Q: What does HSE06@PBE give for Al2Ga6Te3Se3S2 [Pm] (at 6 GPa)?
A: The calculated band gap is 1.03 eV.

Task: estimate the AM05 result for ordered Hf<sub>0.5</sub>Ti<sub>0.5</sub>N [No. 123] (in the HfZrN<sub>2</sub> lattice).
Answer: density of states within about 0.2 eV of the Fermi level 0.463 states/eV per atom and mean Fermi velocity 6.673 10⁵ m/s

Q: What does CHGNet 0.3.0 (machine-learned potential) give for KO3Br [R3m] (-3% biaxial strain in the (0001) plane, other dimensions held)?
A: The energy relative to the unstrained cell is 5.681 meV/atom and the mean in-plane stress, positive in tension is -1.659 GPa.

Task: estimate the DFT-PBE result for CaB2SnO6 [R-3] (at 12 GPa).
Answer: change in volume -8.561 %

Q: What does DFT-PBE give for SnZnY [No. 74] (in the YZnPb lattice)?
A: The mean distance to the nearest neighbour is 2.998 Å and the mean distance from the Sn site to its 12 nearest neighbours is 3.236 Å.

Task: estimate the MACE-MPA-0 (machine-learned potential) result for AlSb [F-43m] (on the lattice of GaSb).
Answer: longitudinal speed of sound in a polycrystal 4.608 km/s, transverse speed of sound in a polycrystal 2.460 km/s and elastic Debye temperature 263.8 K
When unstrained AlSb (F-43m) is measured, the longitudinal speed of sound is 4.91 km/s, the transverse speed of sound is 2.84 km/s and the Debye temperature is 292 K (referred to 0 K).

Task: estimate the PET-OMat-S (machine-learned potential) result for FeSi-type MnSi.
Answer: shear modulus (Hill average) 127.0 GPa, Young's modulus (Hill average) 299.3 GPa, elastic constant C11 317.9 GPa, elastic constant C12 73.50 GPa and elastic constant C44 130.4 GPa
Experimentally, it has a C11 of 320.4 GPa (cubic B20, single crystal, 34 K, resonant ultrasound spectroscopy), a C12 of 85.23 GPa (single crystal, 6.5 K, ultrasonic pulse-echo) and a C44 of 126.4 GPa (cubic B20, single crystal, 34 K, resonant ultrasound spectroscopy).

Q: What does SCAN give for cubic diamond (C)?
A: The volume is 5.6 Å³ per atom.
In the lab, it shows a volume of 5.67 Å³/atom (293 K, diffraction).